At the PBE level, LiAlSi2O6 (C2/c) shows a volume per atom of 10 Å3/atom. As measured, it has a volume of 9.74 Å³/atom (diffraction). According to r²SCAN+rVV10, ordered AsSe0.5S0.5 (P1, no. 1) has a volume per atom of 26 Å3/atom. According to r2SCAN, U3Zr2Ir15 (P4/mmm, no. 123) has a volume per atom of 16 Å3/atom. According to r2SCAN, Ba2CrOsO6 (R-3m) has a volume per atom of 13 Å3/atom.